Calculated properties

compound & space group & system & method & work function Φ [eV] & observed \\
\hline
RuIn₃ & P4₂/mnm, No. 136 & (0 0 1) facet, 7.2-Å-thick slab & r2SCAN meta-GGA & 4.30 & - \\
ordered Mg₀.₅Zn₀.₅ & Pmmn, No. 59 & (1 0 0) facet, 9.3-Å-thick slab & DFT (PBEsol) & 2.83 & - \\
2H-TaS₂ & - & 2D sheet, 4-layer & vdW-DF-C09 & 6.14 & TaS2 (P63/mmc): work function = 5.6 eV \\
TiIrO₄ & I-4m2, No. 119 & (1 0 0) facet, 7.7-Å-thick slab & DFT (PBE) & 5.84 & - \\
Pd & - & (111)-oriented film, thickness ≈ 11 Å, Au substituted for the outermost Pd & DFT-LDA & 5.61 & - \\
SnGeBi4Se4Te4 & - & neutral Te vacancy (site 4 of 4) in a sheet, 28-atom cell & DFT-LDA & 5.27 & - \\
W₃GeSi₅ & Fmm2, No. 42 & (0 1 0) facet, 6.9-Å-thick slab & r2SCAN+rVV10 & 4.41 & - \\
In₄Sn & C2/m, No. 12 & (0 1 0) facet, 5.3-Å-thick slab & DFT (PBE) & 3.98 & - \\
Al & - & (1 1 1) facet, 4.7-Å-thick slab & DFT-LDA & 4.30 & work function = 4.25 eV (fcc, (111) face) \\
AlB2P2Sb & P3m1 & (11-20) surface, 5.4 Å film & rSCAN & 5.02 & - \\
rhombohedral Sb & - & (0001) facet, 11.1-Å-thick slab & PBE+D3(BJ) & 4.39 & Sb (R-3m): work function = 4.55 eV (polycrystal, preferred literature value) \\
CrB & - & (001)-oriented film, thickness ≈ 9 Å, Nb substituted for the outermost Cr & optB86b-vdW & 4.02 & - \\
δ′-NbN & P63/mmc & (10-10) surface, 10.2 Å film & DFT (PBEsol) & 3.76 & NbN (phase not stated): work function = 3.92 eV \\
TiMo & Cmmm, No. 65 & (0 1 0) facet, 13.8-Å-thick slab & r2SCAN meta-GGA & 4.77 & - \\
YVRu₂ & P4/mmm, No. 123 & (1 1 0) facet, 4.4-Å-thick slab & DFT (PBEsol) & 3.69 & - \\
LaCo₂Ge₂ & I4/mmm, No. 139 & (1 0 1) facet, 11.4-Å-thick slab & r2SCAN meta-GGA & 4.51 & - \\